First-principles data

PBE0@PBE predicts that cubic hafnium oxide [Fm-3m] has a theoretical E_gap of 6.33 eV. When HfO2 (phase not stated) is measured, the band gap is 5.68 eV.

DFT-PBEsol gives Al3NiPt [P3m1] (-1.5% biaxial strain parallel to (11-20)) a volume per atom of 14.5 Å3/atom.

DFT-PBE predicts that Hf2PbSrO6 [Pmm2] (+3% biaxial strain parallel to (001)) has a volume per atom of 15.0 Å3/atom.

PBE+U predicts that Co3Mn4LaO12 [Im-3] has a maximum site-projected spin moment of 3.760 μB.

optB88-vdW gives SnGeSi2O8 [Cmmm] a harmonic average of the effective mass of holes over crystal directions of 1.463 m₀.

DFT-PBEsol predicts that ZnCd2MgO4 [Pm] has an enthalpy of formation of -1.55 eV per atom.

DFT-PBEsol gives NiTi5BSi2 [Amm2] an a-axis lattice constant of 3.325 Å, a b lattice parameter of 11.27 Å, a c-axis lattice parameter of 6.475 Å, a density of 4.997 g/cm3, an average nearest-neighbor distance ⟨dNN⟩ of 2.377 Å and a minimum distance from B to its nearest neighbors of 2.112 Å.

DFT-PBE predicts that In3Pt2Li [R3m] has a near-Fermi-level density of states (DOS, window half-width ≈ 0.2 eV) of 0.427 states/eV per atom.

SevenNet-l3i5 (machine-learned potential) gives AgNi2Sn [Fm-3m] an enthalpy of formation of -0.06 eV per atom.

DFT (LDA) gives HfGeO4 (hafnium germanate) [P-42_1m] an effective mass of electrons of 0.39 m₀.

PET-MAD-S 1.6 (machine-learned potential) gives Pb2ZrTiO6 [I4mm] (-2.4% biaxial strain in the (001) plane) a strain energy Es of 8.411 meV/atom and an average in-plane stress (tensile positive) of -3.270 GPa.

GFN1-xTB (tight binding) predicts that hcp rhodium [P6_3/mmc] (+1.6% uniaxial deformation along [11-20]) has a volume per atom of 14.4 Å3/atom. Measurements on unstrained Rh (Fm-3m) find a volume of 13.75 Å³/atom (diffraction).

MS2 predicts that BaSrTi2O6 (BST50) [P4/mmm] (remark: doubtful: it includes the strain energy of another functional's geometry) has an enthalpy of formation of -3.36 eV per atom.

DFT-PBE predicts that GdPtHgCd [F-43m] has a near-Fermi-level density of states (DOS, window half-width ≈ 0.2 eV) of 0.603 states/eV per atom, an average Fermi velocity of 6.554 10⁵ m/s, an electron spin polarization in an energy window around EF of -1.86 %, an arithmetic mean of the Voigt and Reuss shear moduli of 15.60 GPa, a Young's modulus (Voigt–Reuss–Hill average) of 44.05 GPa and a C11 of 97.99 GPa.

DFT (r2SCAN) gives NiAs-type magnesium telluride [P6_3/mmc] (+2% biaxial strain parallel to (10-10)) an effective mass of electrons of 0.30 m₀.

SevenNet-l3i5 (machine-learned potential) predicts that NiSi2 (nickel disilicide) [Fm-3m] (-1% biaxial strain parallel to (111)) has a strain energy Es of 0.930 meV/atom and an average in-plane stress (tensile positive) of -1.084 GPa.

SevenNet-0 (machine-learned potential) predicts that CuMo9Ti2 [C2/m] (+1.12% shear, axes [100] and [001]) has a strain energy Es of 0.220 meV/atom and a τ of 0.410 GPa.

PBE+D3(BJ) predicts that 2H-WSSe [P63mc] (remark: without LO-TO splitting) has a top zone-centre optical mode of 416 cm^-1. Experiment gives WSSe (Janus 2H-type monolayer, P3m1) a highest zone-centre phonon of 420 cm⁻¹ (monolayer, 298 K, Raman).

PET-OMat-S+D3(BJ) (machine-learned potential) predicts that Zn3Hg2MgSe6 [P31m] has a bulk modulus B of 54 GPa.

r²SCAN+D3(BJ) gives Al3P2As [Imm2] (lattice parameters set to Ga3P2As values) a theoretical smallest valence-to-conduction band gap at the same k-point of 1.889 eV.

DFT-PBEsol gives cadmoselite (cadmium selenide) a theoretical E_gap of 0.53 eV. When it is measured, the band gap is 1.74 eV (α, 298 K).

MACE-MPA-0 (machine-learned potential) predicts that Ni4Si3Ge [Pm] (-2.4% biaxial strain parallel to (010)) has a strain energy Es of 5.278 meV/atom and an average in-plane stress (tensile positive) of -2.811 GPa.

SevenNet-l3i5 (machine-learned potential) predicts that Ru3CoAl6 [P3m1] has a softest optical mode frequency at q = 0 (negative if unstable) of 64.99 cm^-1.

PET-OMat-S (machine-learned potential) predicts that Ni2CoPd [P-6m2] has a softest optical mode frequency at q = 0 (negative if unstable) of 75.17 cm^-1.